## LiCu3Mn5O12 [I212121]
r2SCAN+U results
formation energy: -1.7 eV/atom

## Nb3C3Sb [P4/mmm]
PET-MAD, harmonic, on a structure that the potential relaxed and DFT didn't results
lowest optical phonon at Γ (negative if imaginary) by a learned potential: 7 cm⁻¹
highest phonon at Γ without the LO shift by a learned potential: 587 cm⁻¹
lowest phonon among the waves that double the cell (negative if imaginary) by a learned potential: -132 cm⁻¹
most imaginary phonon (negative, or 0 if there is none) by a learned potential: -132 cm⁻¹
top of the phonon spectrum by a learned potential: 680 cm⁻¹

## Sc3ZrN [P6_3/mmc]
DFT (r2SCAN) results
volume: 19 Å³/atom

## Li2V3O5 [P4_1]
r2SCAN+U results
formation energy: -2.4 eV/atom

## Fe6CoRu2Rh2Ga [P2/m]
DFT (r2SCAN) results
magnetic moment: 2.0 μB/atom

## Gd3O4 [P-3m1]
DFT (r2SCAN) results
volume: 15 Å³/atom

## Li8Zn2Ni6O15 [I4/mmm]
DFT (r2SCAN) results
magnetic moment: 0.0 μB/atom

## CaYPTe [R3m]
r2SCAN+rVV10 results
volume: 27 Å³/atom

## CsLiMn2P2 [P4/nmm]
derived from the RPA on the spins' coupling (on r2SCAN+U's orbitals) results
lead of the best antiparallel order over parallel spins by the RPA: 403 meV per magnetic atom

## Cu4MnFe3In8O20 [Pmm2]
r2SCAN+U results
magnetic moment: 0.0 μB/atom

## bismuth [R-3c]
DFT (PBEsol) results
bulk modulus: 48 GPa
experimental value: Bi (R-3m): bulk modulus = 34.2 GPa (at 4.2 K, from ultrasonic wave velocities, on a single crystal)

## CaMnZnP2 [P2_1/m]
DFT (r2SCAN) results
magnetic moment: 0.0 μB/atom

## Y2O2(CN2) [P-3m1]
AFQMC on cohesion (against r2SCAN) results
correction by AFQMC to the cohesive energy: 0.01 eV per atom

## Sc7Zr2S11 [P-1]
r2SCAN+rVV10 results
density: 3.72 g/cm³
energy above competing phases: 35 meV/atom
cohesive energy: 5.91 eV/atom
states at Fermi level: 0.36 per eV per atom

## CaY2Ag2O5 [P3m1]
DFT (r2SCAN) results
volume: 16 Å³/atom

## CrB-type YCo
DFT (r2SCAN) results
remark: not an altermagnet
spin polarisation of a current along its best direction: 0.00 %
largest altermagnetic splitting: 0.00 eV
mean altermagnetic splitting: 0.000 eV